First-principles data

alpha-PbO2-type GeO2, (001) in-plane biaxial strain of -1.5%
functional: HSEsol
calculated minimum direct energy gap: 4.137 eV
measured: unstrained GeO2 (rutile, P42/mnm): band gap 4.68 eV (10 K, optical absorption)

ZnCs2F5 (space group P4/mmm, tetragonal)
functional: DFT-PBEsol
V/N: 21.0 Å³/atom

Cu5Ag3 (space group Amm2)
functional: MACE-MPA-0 (machine-learned potential)
heat of formation: 0.11 eV atom⁻¹

Al4AgCuIr2 (space group C222, orthorhombic)
functional: r²SCAN-L
V/N: 14.0 Å³/atom

In6NP4As (space group P3m1, trigonal)
functional: LAK
V/N: 25.5 Å³/atom

SrBa3SSe3 (space group Pmmm, orthorhombic)
functional: DFT-r2SCAN
V/N: 34.4 Å³/atom

WS (space group I41md, tetragonal), using the NbS cell parameters
functional: optB86b-vdW
electronic DOS in a window of about ±0.2 eV centered on the Fermi energy: 0.816 states/eV per atom
average vF: 3.895 10⁵ m/s

Co4S3OCl4 (space group P3m1, trigonal), using the Ir4S3OCl4 cell parameters
functional: rVV10
remark: without LO-TO splitting
ω_max(Γ): 376 cm⁻¹

SnCdS2 (space group P4/mmm, tetragonal)
functional: DFT-PBEsol
electronic DOS in a window of about ±0.2 eV centered on the Fermi energy: 0.180 states/eV per atom
average vF: 7.419 10⁵ m/s

InScY2N4 (space group P4/mmm, tetragonal), (001) in-plane biaxial strain of -0.5%
functional: PET-MAD-S 1.6 (machine-learned potential)
V/N: 13.3 Å³/atom

MoVSe4 (space group P-6m2)
functional: rVV10
max. atomic spin moment ms: 0.932 μB

MoTiSSe3 (space group P3m1, trigonal), +1.6% equibiaxial strain in (0001), other strain components zero
functional: PBEsol+DMFT
largest paramagnetic-state d-shell local moment at long times: 0.113 μB
largest instantaneous d-shell magnetic moment: 1.772 μB
m*/m_band: 1.109

Sn2Mn2Ba (space group I4/mmm, tetragonal)
functional: HISS
calculated energy band gap: 0.00 eV

ZnAs (space group Pbca, orthorhombic), at p = 16 GPa
functional: PET-OMat-S (machine-learned potential)
V/N: 16.9 Å³/atom
measured: ZnAs (Pbca) at ambient pressure: volume 19.49 Å³/atom (300 K, diffraction)

RuHfZr4 (space group P4/mmm, tetragonal)
functional: optB88-vdW
V/N: 21.0 Å³/atom

Al5Rh3Ir2 (space group P4/mmm, tetragonal)
functional: PBEsol+DMFT
largest paramagnetic-state d-shell local moment at long times: 0.054 μB
largest instantaneous d-shell magnetic moment: 1.115 μB
m*/m_band: 1.060